First-principles data

According to AFQMC on cohesion (against r2SCAN), antifluorite Rb₂O in Fm3̄m, No. 225 has a ΔE_coh (AFQMC − DFT) of 0.04 eV per atom.

At the GGA-PBE level, MnPtZn₂ in Fm3̄m, No. 225 shows an enthalpy of formation of -0.3 eV per atom.

At the GGA-PBE level, SrTmCuTe₃ in Cmcm, No. 63 shows a ρ_calc of 6.57 g/cm³ and a formation energy ΔEcp relative to the most competing phases of -12 meV/atom.

At the r²SCAN level, LaVGe in I4/mmm, No. 139 shows an energy change from FM to the most stable non-FM ordering of -83 meV per magnetic atom.

At the r²SCAN level, Er₄Y₃Ir₂Po₂F₂ in Imm2, No. 44 shows a ρ_calc of 9.61 g/cm³ and an electronic DOS g(EF) of 0.461 per eV per atom.

At the r2SCAN+D4 level, C8N4S8 in P-1 shows an enthalpy of formation of 0.4 eV per atom.

According to r2SCAN+U, CuMnF₄ in P1̄, No. 2 has a largest atomic magnetic moment of 4.16 Bohr magnetons, a net magnetization of 0.64 T and an energy change from FM to the most stable non-FM ordering of -58 meV per magnetic atom.

According to r2SCAN+D4, HfNI in R3̄m, No. 166 has a ρ_calc of 8.46 g/cm³ and a formation energy ΔEcp relative to the most competing phases of 53 meV/atom.

According to r2SCAN+rVV10, K₃AgO in Pm3̄m, No. 221 has a ρ_calc of 2.77 g/cm³, a formation energy ΔEcp relative to the most competing phases of 94 meV/atom and a cohesive energy of the solid of 2.39 eV per atom.

At the DD-r2SCANH with spin-orbit coupling level, BaBeP₂O₇ in C2, No. 5 shows an energy by which the lowest direct gap exceeds the band gap with the DD-r2SCANH functional of 0.27 eV.

According to r²SCAN, K₂PbO₃ in Cmc2₁, No. 36 has a first-step weight loss due to O₂ release of 3.2 %.

At the r2SCAN+rVV10 level, PbHfCl₆ in Amm2, No. 38 shows a computed Eg of 1.9 eV.

At the GGA-PBE level, ScMn₆Ga₂Ge₄ in P6/mmm, No. 191 shows a largest atomic magnetic moment of 1.88 Bohr magnetons, a net magnetization of 0.67 T, a magnitude of the spin polarisation of the Fermi-level density of states of 30 % and an energy change from FM to the most stable non-FM ordering of 16.3 meV per magnetic atom.

According to r²SCAN, MnP₂ in Pnnm, No. 58 has a computed Eg of 0.0 eV.

At the r2SCAN fit to orders, Monte Carlo level, LiMnAs in P4/nmm (transition: Néel) shows an antiferromagnetic ordering temperature T_N by total-energy mapping of 409 K. As measured, it has a Néel temperature of 374 K.

According to r²SCAN, LaIrIn in Pnma, No. 62 has a modulus of rigidity of 25 GPa and an E of 70 GPa.

At the HSE level, LiY₂CuSe₄ in Pm, No. 6 shows a mean atomic volume of 24 Å³ per atom.

At the r²SCAN level, RaPd₂ in Fd3̄m, No. 227 (element: H) shows an average binding energy of interstitial H of 0.38 eV per atom, a ΔV/V0 on H insertion of 5.1 %, a hydrogen atoms accommodated per host formula unit of 0.5, an E_hull of the H-filled phase (that phase excluded from the hull) of -6 meV/atom and a ΔV per inserted H atom of 6.9 Å^3.

According to r2SCAN+U, NiO in P6₃/mmc, No. 194 has a largest altermagnetic splitting between spin-up and spin-down bands of 0.52 eV, an avg. altermagnetic splitting ΔE_avg of 0.111 eV and an E(lowest non-altermagnetic order) − E(lowest altermagnetic order) of 36.0 meV per magnetic atom.

According to r²SCAN, ZrTaN in P4/nmm, No. 129 has an enthalpy of formation of -1.3 eV per atom.

At the GGA-PBE level, Na₅Hg₃ in C2/m, No. 12 shows a mean atomic volume of 29 Å³ per atom.

At the r²SCAN level, Bi₂U₂Ta₂O₁₃ in P1, No. 1 (remark: the magnetic order is undecided) shows a total magnetic moment per atom of 0.1 μB per atom.

According to r2SCAN+U, Y₂Mo₂O₇ in I4₁/a, No. 88 has a mean atomic volume of 12 Å³ per atom. In experiments on Y2Mo2O7 (Fd-3m), the volume is 12.17 Å³/atom (diffraction).

According to r²SCAN, YPtSi₂ in Cmcm, No. 63 has a mean atomic volume of 18 Å³ per atom.

According to r²SCAN, Th₃NiPt₂Al₃ in P6̄2m, No. 189 has an enthalpy of formation of -1.0 eV per atom.

According to r²SCAN, TbCrO₄ in Cmc2₁, No. 36 (bands: r2scan) has a W (frontier d-orbital bandwidth) of 1.52 eV, a maximum hopping amplitude t_max of the frontier d bands of 0.203 eV, a number of dimensions spanned by the strong hopping paths of 2 and an energy spread of the frontier d-orbital levels of 0.64 eV.

According to Boltzmann equation in PET-MAD, on a structure that the potential relaxed and DFT didn't, CrVO4-type TlPO₄ (temperature: 300) has an orientationally averaged κph at T = 300 K from the BTE with MLIP force constants of 2.82 W/(m·K), a phonon thermal conductivity in the direction of highest conductivity at 300 K from Boltzmann transport calculations with an ML potential of 3.63 W/(m·K), a MLIP-BTE phonon thermal conductivity at 300 K, minimised over all directions of 1.85 W/(m·K), a lattice thermal conductivity anisotropy ratio κ_max/κ_min at 300 K (BTE, machine-learned potential) of 1.96, an average lattice thermal conductivity without isotope scattering at 300 K from the Boltzmann transport equation with a machine-learned interatomic potential of 2.82 W/(m·K) and a MLIP-BTE average phonon linewidth normalized by frequency at 300 K of 3.7 %.

According to r2SCAN+rVV10, Mg₄Fe₃O₇ in R3, No. 146 has a total magnetic moment per atom of 0.0 μB per atom.

According to r2SCAN+rVV10, CuCl4 in P21/c has a mean atomic volume of 24 Å³ per atom.

At the r²SCAN level, Cu₂Pt₃O₈ in C2/m, No. 12 shows an enthalpy of formation of -0.6 eV per atom.

According to HSE, LiTaO₃ in Pnna, No. 52 has a computed minimum direct energy gap of 4.72 eV. In the lab, LiTaO3 (R3c) shows a smallest direct gap of 4.9 eV (298 K).

At the r²SCAN level, LiScTiO₄ in P2/c, No. 13 shows a ρ_calc of 3.55 g/cm³ and a cohesive energy of the solid of 6.38 eV per atom.